trigonal Cd2SSe (space group P3m1), (11-20) slab, 4.3 Å thick layer / PBEsol+D3(BJ) / calculated band gap: 2.23 eV
orthorhombic CdNa2S2 (space group Ibam) / LDA / calculated band gap: 1.56 eV
monoclinic SnSSe (space group P21/m), sheet, thickness 1 layer / r2SCAN+rVV10 / calculated band gap: 1.28 eV [lab value: SnSSe (alloy, P-3m1): band gap 1.59 eV (nanostructure, diffuse reflectance)]
NiLiP, (100) film, ~8 Å thick, indexed on the ordered crystal's axes, outermost Li replaced by Cd / GGA-PBEsol / calculated band gap: 0.00 eV
alpha-quartz GeO2 / HSE06@PBE / calculated band gap: 5.05 eV [lab value: band gap 6.6 eV (hexagonal, quartz type)]
TaWMoSi6 (space group Fmm2), (100) surface, 4.6 Å film / GGA-PBEsol / calculated band gap: 0.00 eV
epsilon-Lu2S3, (0001) slab, 6.0 Å thick layer / r2SCAN+D4 / calculated band gap: 2.10 eV [lab value: bulk Lu2S3 (R-3c): band gap 3.44 eV (295 K, optical absorption edge)]
rock-salt PbSe (space group Fm-3m), (110) surface, 6.6 Å film / SCAN / calculated band gap: 0.00 eV [lab value: bulk PbSe (Fm-3m): band gap 0.27 eV (approximate)]
rhombohedral Sr2NI (space group R-3m) / HSE06 / calculated band gap: 2.90 eV
LuScSiGeO7 (space group P1) / r2SCANh / calculated band gap: 6.04 eV
orthorhombic GeSiO4 (space group C2221) / HSE06 / calculated band gap: 5.96 eV
Li3Ag (space group P63/mmc), (0001) surface, 11.6 Å film / GGA-PBEsol / calculated band gap: 0.00 eV
4H-SiC, (10-10) slab, slab thickness 5.3 Å, H-passivated / GGA-PBE / calculated band gap: 3.16 eV [lab value: bulk SiC (4H, P63mc): band gap 3.26 eV (indirect)]
monoclinic Hf3S4Se2 (space group C2/m) / PBE+D3(BJ) / calculated band gap: 0.61 eV
monoclinic Hf5CPN3 (space group Cm) / GGA-PBE / calculated band gap: 0.00 eV
Pb3CdS4 (space group R-3m), (11-20) surface, 6.1 Å film / HSE06 / calculated band gap: 0.88 eV
HgCdS2, (11-20) film, parent-cubic {110} orientation, with a thickness of about 8 Å / RPBE+D3 / calculated band gap: 1.23 eV
HfTiO4, (100) film, about 8 Å thick, with S for the outermost O / HSE06 / calculated band gap: 4.31 eV
2H-WSSe, sheet, 2 monolayers / HSE06 / calculated band gap: 1.52 eV [lab value: WSSe (P3m1): optical gap 1.9 eV (film, 1 layer, 0 K, photoluminescence)]
rock-salt ScN (space group Fm-3m), (1 1 0) slab, 9.5 Å thick layer / LDA / calculated band gap: 0.30 eV [lab value: bulk ScN (Fm-3m): band gap 0.9 eV]
cubic AlNaK2F6 (space group Fm-3m), (1 1 0) slab, 5.7 Å thick layer / r²SCAN / calculated band gap: 6.33 eV
orthorhombic ZrHfSi2 (space group Pmc21), (0 1 0) slab, 5.2 Å thick layer / GGA-PBEsol / calculated band gap: 0.00 eV
trigonal TiTl2F6 (space group P-3m1) / HSE06 / calculated band gap: 4.86 eV
InSb, (110) film, ≈9 Å thick, Sb → As substitution at the outermost Sb sites / HSE06@PBE / calculated band gap: 1.08 eV